Calculated properties

Q: What does r²SCAN+rVV10 give for La2Si3O9 [P63/m]?
A: The formation energy is -3.4 eV/atom.

Q: What does a photodiode's simulation (drift-diffusion, with G0W0's gap and AMSET on r²SCAN's bands) give for magnesium orthotellurate [R$\bar{3}$] (wavelength: 213, thickness: 1200, diameter: 40, bias: 3, gap: G0W0, bands: semilocal) (remark: for evenly absorbed light, since the calculation absorbs none)?
A: The photodiode bandwidth is 1.3637 GHz and the saturation current density is 478.6 A/cm².

Q: What does r²SCAN give for the (001) surface of Ca5GeSi2 [I4/mcm]?
A: The work function is 3.9 eV.

Task: estimate the derived from AMSET without the carriers' screening of phonons (r²SCAN's bands fitted to HSE06's, with spin-orbit coupling), and from the phonons' Boltzmann equation (r²SCAN+rVV10) result for CdAlSbTe [R3m].
Answer: peak figure of merit with holes at 600 K for the lattice scaled from 300 K 0.212

Task: estimate the r²SCAN+rVV10 result for Ge$_{5}$Te$_{6}$ [R$\bar{3}$m].
Answer: free path beyond which half of the heat is carried at 300 K by the Boltzmann equation in r2SCAN 10.1 nm and share of the heat-carrying phonons' scattering that is by four-phonon collisions at 300 K by the Boltzmann equation in r2SCAN 12.2 %

Task: estimate the HSE result for RbZnTiOF$_{5}$ [Imma].
Answer: calculated band gap 5.0 eV

Task: estimate the r²SCAN result for the (102) facet of Cu$_{2}$BeSiTe$_{4}$ [I$\bar{4}$2m].
Answer: surface energy 0.4 J/m2

Q: What does r²SCAN give for the (10$\bar{1}$1) facet of La$_{2}$Al$_{7}$ [P$\bar{3}$m1]?
A: The work function is 4.1 eV.

Q: What does r²SCAN give for Na4IrO4 [I4/m]?
A: The bulk modulus is 53 GPa.

Q: What does r²SCANh give for Na$_{2}$OsO$_{4}$ [P$\bar{6}$2m] (remark: without LO-TO splitting)?
A: The highest zone-center phonon is 880 cm-1.

Q: What does G0W0 with spin-orbit coupling give for CaCdO$_{2}$ [Pmma]?
A: The calculated band gap is 2.5 eV.
When Cd0.5Ca0.5O (alloy, Fm-3m) is measured, the optical gap is 2.83 eV.

Task: estimate the r²SCAN+DMFT at 600 K with no U on the anions result for Sc$_{4}$TiN$_{4}$ [I4/m].
Answer: weight of the conductivity under 0.5 eV by DMFT, as a share of the bands' 99 %, daylight transmittance of a 10 nm film by DMFT 57.5 %, solar absorptance of a metal's flat surface by DMFT 55 %, absorption coefficient at 633 nm by DMFT 33.3 per μm, reflectance at 633 nm by DMFT 32 % and paramagnet's gap in DMFT's optics 0.0 eV

Q: What does r²SCAN+rVV10 give for the (01$\bar{1}$8) facet of ZnGaPS [R3m]?
A: The surface energy is 0.9 J/m2.

Task: estimate the r²SCAN+rVV10 result for the (101) surface of Ag2SbSe3 [Pnma].
Answer: surface energy 0.4 J/m2

Q: What does linear response in r²SCAN give for Cu6Zn2Ge [P-1]?
A: The electron-phonon coupling λ is 0.32.

Task: estimate the GGA-PBEsol result for the (101) facet of Nb$_{4}$CrSi$_{3}$ [I4/mcm] (spin polarization neglected).
Answer: work function 4.2 eV